DFT results

We ran DFT (PBEsol) on Cs2AgAuTiS4 in C222 (remark: without LO-TO splitting) and found that its top optical phonon is 404 cm-1.

We ran DFT (PBEsol) on Sc4S2TeSeH4 in C2/m (remark: without LO-TO splitting) and found that its top optical phonon is 1205 cm-1.

When CdS (F-43m) is measured, the highest zone-centre phonon is 246 cm⁻¹ (film, 4.1 nm, 100 K, in situ resonant Raman). When wurtzite CdS (-2.25% uniaxial strain along [1-100]) is calculated with r2SCAN meta-GGA (remark: without LO-TO splitting), the top optical phonon is 298 cm-1.

We ran r2SCAN meta-GGA on CsZnBiF6 in P312 (remark: without LO-TO splitting) and found that its top optical phonon is 436 cm-1.

We ran HSE06 hybrid DFT on WC-type ZrS in P-6m2 (-2% biaxial strain in the (10-10) plane) (remark: without LO-TO splitting) and found that its top optical phonon is 353 cm-1.

We ran PET-MAD-S 1.6 (machine-learned potential) on HfNF in R-3m (remark: without LO-TO splitting) and found that its top optical phonon is 624 cm-1.

When L12 Pt3In in Pm-3m is calculated with optB86b-vdW (remark: without LO-TO splitting), the top optical phonon is 182 cm-1.

When FeCo2AlC in P4/mmm (+2% biaxial strain in the (100) plane, other dimensions held) is calculated with HSE06 hybrid DFT (remark: doubtful: the reference from which the result counts may be unsound; without LO-TO splitting), the top optical phonon is 723 cm-1.

We ran r2SCAN meta-GGA on BeCd2ZnTe4 in I-4 (remark: without LO-TO splitting) and found that its top optical phonon is 418 cm-1.

When VTiSi2C4 in P3m1 (on the lattice of WTiSi2C4) is calculated with DFT (PBEsol) (remark: without LO-TO splitting), the top optical phonon is 787 cm-1.

We ran r2SCAN meta-GGA on K2CaCd2Te4 in C2/m (remark: without LO-TO splitting) and found that its top optical phonon is 197 cm-1.

When Cd4Hg3S6Se in R3m (at 1 GPa) is calculated with r2SCAN meta-GGA (remark: without LO-TO splitting), the top optical phonon is 298 cm-1.

We ran DFT (PBEsol) on BaLuO6Br in P312 (on the lattice of BaLuO6I) (remark: without LO-TO splitting) and found that its top optical phonon is 588 cm-1.

We ran r2SCAN meta-GGA on RbKPdBr4 in Pmmm (at 3 GPa) (remark: without LO-TO splitting) and found that its top optical phonon is 256 cm-1.

When Pb3SnS4 in Amm2 (-0.8% biaxial strain in the (001) plane) is calculated with r2SCAN+rVV10 (remark: without LO-TO splitting), the top optical phonon is 264 cm-1.

We ran DFT (PBEsol) on Ba3Hf2ZrO9 in P-3m1 (remark: without LO-TO splitting) and found that its top optical phonon is 789 cm-1.